| Compound | Space group | Case | measured | Method | Remark | Result |
|---|---|---|---|---|---|---|
| Al$_2$As$_3$PSr$_3$ | C2 | - | - | PET-OMat-S (machine-learned potential) | - | V/N 26.9 Å³/atom |
| CaPbTe$_2$ | P4/mmm | - | - | DFT (PBEsol) | without LO-TO splitting | highest-frequency Γ mode without LO–TO splitting 156 cm⁻¹ |
| Ta2InC | P63/mmc | - | - | r2SCAN meta-GGA | - | V/N 15.5 Å³/atom |
| CaO2 | Immm | - | - | r2SCAN meta-GGA | - | V/N 12.8 Å³/atom |
| Na2ThAu2Se4 | C2/m | - | - | r2SCAN+SOC | doubtful: it includes the strain energy of another functional's geometry | ΔH$_f$ -1.10 eV atom⁻¹ |
| BAl4SbAs4 | Imm2 | at 6 GPa | - | r2SCAN meta-GGA | - | V/N 20.6 Å³/atom |
| Al$_3$CuNbTi | R3m | - | - | HSE06 hybrid DFT | - | V/N 15.1 Å³/atom |
| laitakarite (Bi$_4$SSe$_2$) | - | at 3 GPa | - | DFT-LDA | - | minimum optical phonon frequency ω$_{min}$ at the Γ point (imaginary modes negative) 37.11 cm⁻¹ |
| As$_5$B$_3$GaIn | Cm | - | - | r2SCAN meta-GGA | - | D$_{calc}$ 5.525 g/cm³; mean nearest-neighbour distance 2.171 Å; unit-cell parameter a 12.07 Å; unit-cell parameter b 3.639 Å; length of lattice vector c 9.151 Å; conventional unit cell angle β 117.8 deg |
| Ba$_2$CrNbO$_5$S | I4mm | - | - | PBEsol+DMFT | not the ground state | largest paramagnetic-state d-shell local moment at long times 2.957 μ_B; max. instantaneous d moment 3.120 μ_B |
| Ga$_3$O$_6$Sc | R$\bar{3}$ | - | - | DFT-LDA | - | electron effective mass 0.29 m_e |
| B19 MoRh | Pmma | -1.2% uniaxial strain along [010] | unstrained MoRh (phase not stated): band gap 0 eV (a metal, no gap) | HSE06 hybrid DFT | - | calculated energy gap 0.00 eV |
| thallium arsenic selenide (Tl$_3$AsSe$_3$) | R3m | at 1 GPa | Tl3AsSe3 (R3m) at ambient pressure: band gap 1.3 eV | HSE03 | - | calculated energy gap 0.97 eV |
| ZnCd3S2Se2 | R3m | - | - | AM05 | - | calculated energy gap 0.00 eV |
| Ga5AlP2As4 | R3 | +2.4% uniaxial strain along [1-100] | - | SevenNet-0 (machine-learned potential) | without LO-TO splitting | highest-frequency Γ mode without LO–TO splitting 364 cm⁻¹ |
| F$_6$NiPt | R$\bar{3}$ | +0.75% isotropic strain within the (10$\bar{1}$0) plane | - | HSE06 hybrid DFT | - | calculated energy gap 4.41 eV |
| PdNiSn4 | P4/mmm | at 6 GPa | - | r2SCAN meta-GGA | - | minimum optical phonon frequency ω$_{min}$ at the Γ point (imaginary modes negative) 84.75 cm⁻¹ |
| fluorite-type radium difluoride | - | - | volume 21.65 Å³/atom (diffraction) | r2SCAN-L | - | V/N 21.6 Å³/atom |
| CuHgNaSe$_4$Sn | I$\bar{4}$ | - | - | vdW-DF-C09 | - | ΔH$_f$ -0.39 eV atom⁻¹ |
| HgNi | Pm$\bar{3}$m | -2.25% isotropic strain within the (001) plane | - | HSE06 hybrid DFT | - | DOS within ~0.2 eV of E$_F$ 0.421 states/eV per atom; ⟨v$_F$⟩ 8.005 10⁵ m/s; E$_{strained}$ − E$_{unstrained}$ -0.278 meV per atom; average in-plane stress (tensile positive) -0.343 GPa |
| AlB$_4$N$_5$ | I$\bar{4}$m2 | - | - | DFT-LDA | - | ΔH$_f$ -1.43 eV atom⁻¹ |
| N$_3$Ti$_2$W$_2$ | I4/mmm | - | - | DFT (PBEsol) | - | minimum optical phonon frequency ω$_{min}$ at the Γ point (imaginary modes negative) 96.78 cm⁻¹; phonon contribution to the basal-plane electrical resistivity at 300 K 19.34 micro-ohm cm; e-ph resistivity at 300 K (I ∥ c) 16.06 micro-ohm cm; λ$_{ep}$ 0.536; mean free path l$_e$ of conduction electrons at 300 K 5.587 nm |
| gold monocyanide (AuCN) | P6mm | - | - | rev-vdW-DF2 | - | calculated E$_g$ (direct) 1.318 eV |
| AgMgSr | P4/nmm | at the lattice parameters of SrMgZn | - | r2SCAN meta-GGA | - | phonon contribution to the basal-plane electrical resistivity at 300 K 10.76 micro-ohm cm; e-ph resistivity at 300 K (I ∥ c) 31.95 micro-ohm cm; λ$_{ep}$ 0.324; mean free path l$_e$ of conduction electrons at 300 K 11.03 nm |
| Al$_2$MnTe$_4$ | I$\bar{4}$2m | applied [001]–[110] shear of +1.12% | - | DFT-LDA | - | net spin moment 0.00 μB per atom |
| Al$_3$As$_4$In$_3$Sb$_2$ | P3m1 | -1% isotropic strain within the (11$\bar{2}$0) plane | - | MACE-MPA-0 (machine-learned potential) | - | V/N 28.2 Å³/atom |
| copper aluminium disulphide (CuAlS$_2$) | P6$_3$/mmc | +2.4% [11$\bar{2}$0] uniaxial strain, lateral dimensions fixed | unstrained CuAlS2 (chalcopyrite): band gap 3.5 eV (approximate) | r2SCANh | - | calculated energy gap 2.40 eV |
| BiBrMgS$_2$ | C2/m | - | - | HSE06 hybrid DFT | - | calculated energy gap 3.02 eV |
| lutetium orthotantalate (LuTaO$_4$) | I$\bar{4}$m2 | - | - | DFT-LDA | doubtful: the cell is unstable against strain in DFT | single-crystal elastic constant C44 17.28 GPa; Poisson's ratio from the Hill-averaged bulk and shear moduli 0.395; longitudinal acoustic velocity (polycrystalline average) 5.382 km s⁻¹; transverse elastic wave velocity in the polycrystal 2.244 km s⁻¹; θ$_D$ from elastic constants 314.4 K |
| Y2ZnAlC | P4/mmm | - | - | HSE06 hybrid DFT | - | calculated energy gap 0.00 eV |
| Ge$_5$HfN$_8$ | R$\bar{3}$m | - | - | r2SCAN meta-GGA | - | electron effective mass 0.18 m_e |
| L21 AlCo$_2$Fe | - | -2% isotropic strain within the (001) plane | - | r2SCAN meta-GGA | - | V/N 11.1 Å³/atom |